DFT results

When HfCoPdIn (space group F-43m) is calculated with BEEF-vdW, the density of states within about 0.4 eV of the Fermi level is 0.700 states/eV per atom. When MnAu3 (space group Pm-3m) is calculated with SCAN+rVV10 (remark: not the ground state), the density of states within about 0.2 eV of the Fermi level is 0.393 states/eV per atom, the mean Fermi velocity is 8.366 10⁵ m/s, the spin polarisation near the Fermi level is -27.13 % and the largest spin moment on one atom is 4.330 μB. We ran HSE06+D3(BJ) on 1T-NbS2 (space group P-3m1) and found that its density of states within about 0.2 eV of the Fermi level is 0.465 states/eV per atom and its mean Fermi velocity is 5.981 10⁵ m/s. When Al5InNP3As2 (space group Pm) is calculated with SOGGA11, the bulk modulus is 85 GPa. When L12 FePt3 (space group Pm-3m) (-1.6% biaxial strain parallel to (001)) is calculated with DFT (LDA) (remark: not the ground state), the volume is 13.8 Å³ per atom. Experiment gives unstrained FePt3 (Pm-3m) a volume of 14.42 Å³/atom (diffraction). We ran optPBE-vdW on Au3Ag2Zn (space group Cmmm) (-1.5% uniaxial deformation along [100]) and found that its density of states within about 0.4 eV of the Fermi level is 0.276 states/eV per atom. We ran rSCAN on Rb2CaBr2I2 (space group I4/mmm) and found that its volume is 42.3 Å³ per atom. We ran hybrid DFT (HSE06) on Pb2Hg3SeTe4 (space group Immm) (remark: doubtful: it includes the strain energy of another functional's geometry) and found that its energy of formation is -0.21 eV per atom. We ran SevenNet-0 (machine-learned potential) on Ag6In2SnSb (space group P-6m2) and found that its energy of formation is 0.04 eV per atom. When molybdic anhydride-II (sheared by +1.5% between the [100] and [010] axes) is calculated with r2SCAN+rVV10, the onset of strong absorption (10 per μm) is 3.388 eV, the reflectance at 589 nm is 20.49 %, the refractive index at 589 nm is 2.654, the extinction coefficient at 589 nm is 0.000, the refractive index at 193 nm is 1.599 and the extinction coefficient at 193 nm is 1.305. Measurements on unstrained MoO3 (Pnma) find a refractive index of 2.3. When V8CrW3 (space group C2/m) is calculated with hybrid DFT (HSE06) (remark: doubtful: it includes the strain energy of another functional's geometry), the energy of formation is 0.05 eV per atom. We ran DFT (r2SCAN) on TaSiSe2 (space group P63/mmc) and found that its elastic constant C33 is 192.4 GPa, its elastic constant C44 is 17.11 GPa, its Poisson's ratio (Hill average) is 0.277, its longitudinal speed of sound in a polycrystal is 4.094 km/s, its transverse speed of sound in a polycrystal is 2.275 km/s and its elastic Debye temperature is 272.0 K. We ran TM on RuIr4Ni5 (space group P3m1) and found that its calculated band gap is 0.00 eV. When C6Cl2N2S4 (space group P21/c) (pressure: 6 GPa) is calculated with PET-MAD-S 1.6+D3(BJ) (machine-learned potential), the volume is 13.3 Å³ per atom. Experimentally, C6Cl2N2S4 (P21/c) at ambient pressure has a volume of 16.90 Å³/atom (293 K, diffraction). When In6NSb2PAs2 (space group Cm) is calculated with DFT (r2SCAN), the shortest distance from Sb to its first shell of neighbours is 2.755 Å and the longest distance from Sb to its first shell of neighbours is 2.896 Å. When Ti2ZrC (space group P63/mmc) is calculated with hybrid DFT (HSE06), the calculated band gap is 0.00 eV. We ran hybrid DFT (HSE06) on Al4SiO4 (space group Cmc21) and found that its calculated band gap is 3.84 eV. We ran DFT (r2SCAN) on Ca5PdAg4 (space group P4/mmm) (+1% strain along [100], no Poisson relaxation) and found that its mean distance to the nearest neighbour is 3.158 Å, its shortest distance from Pd to its first shell of neighbours is 3.086 Å and its longest distance from Pd to its first shell of neighbours is 3.086 Å. We ran PBEsol+SOC on LaCoPtSi2 (space group P4/nmm) and found that its density of states within about 0.2 eV of the Fermi level is 0.562 states/eV per atom, its largest spin moment on one atom is 0.537 μB and its largest orbital moment on one atom, in size is 0.024 μB. We ran r2SCAN0 on Sr2CaBr6 (space group C2/m) (-0.75% uniaxial deformation along [001]) and found that its calculated smallest direct gap is 6.505 eV. We ran PBEsol+D3(BJ)+U+SOC on Cs2Sr2AsSb (space group P4mm) (remark: doubtful) and found that its hole mass (harmonic mean over directions) is 0.873 m_e. We ran PET-OMat-S (machine-learned potential) on Co4RuAl3 (space group P4mm) and found that its shear modulus (Hill average) is 68.32 GPa, its Young's modulus (Hill average) is 179.9 GPa, its elastic constant C11 is 200.8 GPa, its elastic constant C12 is 167.0 GPa, its elastic constant C13 is 125.8 GPa and its elastic constant C33 is 232.1 GPa. When FeRhNi4 (space group Amm2) (+2% biaxial strain parallel to (001)) is calculated with DFT-PBEsol, the volume is 11.4 Å³ per atom. When oxovanadium(V) phosphate (space group P42/mbc) (-1% uniaxial deformation along [001]) is calculated with PET-MAD-S 1.6 (machine-learned potential), the energy relative to the unstrained cell is 0.641 meV/atom and the uniaxial stress, positive in tension is -1.580 GPa.